DFT results

TiCo2Al5 (I4/mmm)
functional: HSE12
wavenumber of the lowest-lying optical phonon at the Brillouin zone centre (negative if imaginary): 184.7 cm-1

rhombohedral LaNiO3, -1.5% biaxial strain in the (0001) plane
functional: SevenNet-0 (machine-learned potential)
atomic volume: 11.5 Å³ per atom
measured: unstrained LaNiO3 (R-3c): volume 11.25 Å³/atom (diffraction)